DFT results

PET-OMAD-S (machine-learned potential) gives BaAg2Te2 [I4/mmm] a polycrystalline shear modulus in the Voigt-Reuss-Hill approximation of 16.41 GPa, an E_VRH of 43.87 GPa, a C11 of 74.39 GPa, a C12 of 21.65 GPa, a C13 of 33.33 GPa and a C33 of 79.80 GPa.

r²SCAN predicts that Ba2N2H [C2/c] (-1% biaxial strain in the (001) plane) has a cell volume per atom of 21 Å³ per atom.

HSE gives CaPbF₆ [#225] (4 GPa) a calculated direct band gap of 6.350 eV.

GGA-PBEsol predicts that MgCd₃Te₄ [#115] has a cell volume per atom of 34 Å³ per atom.

GGA-PBEsol predicts that ZrRuCoGa [#216] has a density of electronic states g(E) within roughly 0.2 eV on either side of the Fermi level of 0.147 states/eV per atom, a polycrystalline shear modulus in the Voigt-Reuss-Hill approximation of 89.41 GPa, an E_VRH of 233.5 GPa, a C11 of 315.8 GPa, a C12 of 142.6 GPa and a C44 of 91.34 GPa.

MACE-MPA-0 (machine-learned potential) gives Ag4CuAu3Bi4 [I-42m] a bulk modulus B_0 of 59 GPa.

PET-MAD-S 1.6 (machine-learned potential) predicts that CuGaTeS [#9] has a polycrystalline shear modulus in the Voigt-Reuss-Hill approximation of 29.48 GPa, an E_VRH of 76.63 GPa, a maximum zone-centre vibrational frequency of the computational cell of 311.6 cm-1, an energy relative to the composition-weighted average of CuGaS₂ and CuGaTe₂ in their I-42d forms of 37.13 meV/atom, a Poisson's ratio (Hill) of 0.299 and a longitudinal sound speed in the polycrystalline material of 4.381 km/s.

HSE gives HfTiZnIn [P4mm] (+2.4% biaxial strain in the (001) plane) a density of electronic states g(E) within roughly 0.2 eV on either side of the Fermi level of 0.686 states/eV per atom, a mean carrier speed at the Fermi energy of 3.182 10⁵ m/s, a strain energy of 5.306 meV/atom and a half-trace of the in-plane stress tensor (compression negative) of 1.556 GPa.

r²SCAN gives Al₄PAs₃ [#115] ((001) plane strained biaxially by +2%) a cell volume per atom of 23 Å³ per atom.

GGA-PBEsol gives CdMg₂ZnSeTe₃ [#38] a transverse sound velocity v_t of the polycrystalline aggregate of 1.773 km/s and a θ_D^el of 189.9 K.

AM05 gives LiCuZn₂ [#71] a density of electronic states g(E) within roughly 0.4 eV on either side of the Fermi level of 0.246 states/eV per atom.

PET-OMat-S (machine-learned potential) predicts that Ga₂GeTe [#122] ((001) plane strained biaxially by +3%) has a frequency of the lowest Γ-point optical mode (negative values denote imaginary frequencies) of 55.04 cm-1.

r²SCAN predicts that K₂N₂F [#12] has a density of electronic states g(E) within roughly 0.4 eV on either side of the Fermi level of 0.377 states/eV per atom.

HSE gives Zn2AsBr [I-42d] a calculated VBM–CBM gap of 2.2 eV.

HSE12s gives SrAgSi [#119] a calculated VBM–CBM gap of 0.0 eV.

PET-OMat-S (machine-learned potential) gives Ti₂InC [#160] (remark: without LO-TO splitting) a highest Γ-point phonon frequency of 630 cm-1.

GGA-PBEsol predicts that Lu₂MoO₆ [#121] (remark: without LO-TO splitting) has a highest Γ-point phonon frequency of 947 cm-1.

r²SCAN gives L12 Pt3Ag [Pm-3m] (+2.4% biaxial strain in the (001) plane) a density of electronic states g(E) within roughly 0.2 eV on either side of the Fermi level of 0.867 states/eV per atom, a mean carrier speed at the Fermi energy of 4.330 10⁵ m/s and a half-trace of the in-plane stress tensor (compression negative) of 3.410 GPa.

rSCAN predicts that Ti₂Al [#71] (remark: doubtful: it includes the strain energy of another functional's geometry) has a formation energy of -0.3 eV/atom.

MS2 gives NbMo₂ [#123] (remark: doubtful) a density of electronic states g(E) within roughly 0.2 eV on either side of the Fermi level of 0.499 states/eV per atom.

r²SCAN gives In₃As₂S [#164] a bulk modulus B_0 of 72 GPa.

r2SCAN+rVV10+SOC gives Ag₂PSe₄ [#121] a density of electronic states g(E) within roughly 0.2 eV on either side of the Fermi level of 0.480 states/eV per atom.

GGA-PBEsol predicts that Ca₂Y₂AgAuSe₂Te₄ [#38] has a hole effective mass m_h* harmonically averaged over directions of 0.260 m₀, a polycrystalline shear modulus in the Voigt-Reuss-Hill approximation of 24.48 GPa, an E_VRH of 63.26 GPa, a Poisson's ratio (Hill) of 0.292 and a longitudinal sound speed in the polycrystalline material of 3.579 km/s.

r²SCAN predicts that Fe6Ni3SiGe2 [Imm2] has an average bond length from Si to its 8 closest atoms of 2.438 Å.

MACE-MPA-0 (machine-learned potential) gives CaZrIr₂ [#123] a polycrystalline shear modulus in the Voigt-Reuss-Hill approximation of 46.48 GPa, an E_VRH of 123.2 GPa, a C11 of 195.2 GPa, a C12 of 93.61 GPa, a C13 of 90.60 GPa and a C33 of 135.8 GPa.

In experiments on AgCuS (Cmcm), the volume is 18.00 Å³/atom (diffraction). GGA-PBEsol predicts that AgCuS [#63] has a cell volume per atom of 18 Å³ per atom.

r²SCAN gives CaZn3Ge [P4mm] an out-of-plane (c-axis) ρλ product of 19.79 10⁻¹⁶ Ω m².

LDA predicts that Rb₂KTlCl₄ [#10] has a cell volume per atom of 31 Å³ per atom.

r²SCAN predicts that CdAlSiN₃ [#4] ((100) plane strained biaxially by -3%) has a cell volume per atom of 11 Å³ per atom.

rVV10 predicts that PtSn₂S₅Se [#156] (remark: without LO-TO splitting) has a highest Γ-point phonon frequency of 328 cm-1.

PET-OMat-S (machine-learned potential) gives Si₃C [#12] ((001) plane strained biaxially by +1.5%) a frequency of the lowest Γ-point optical mode (negative values denote imaginary frequencies) of 96.25 cm-1.

r2SCAN+SOC predicts that Ba₂AgAuP₂ [#187] (in the Ba₂AgAuAs₂ lattice) has a calculated VBM–CBM gap of 0.0 eV.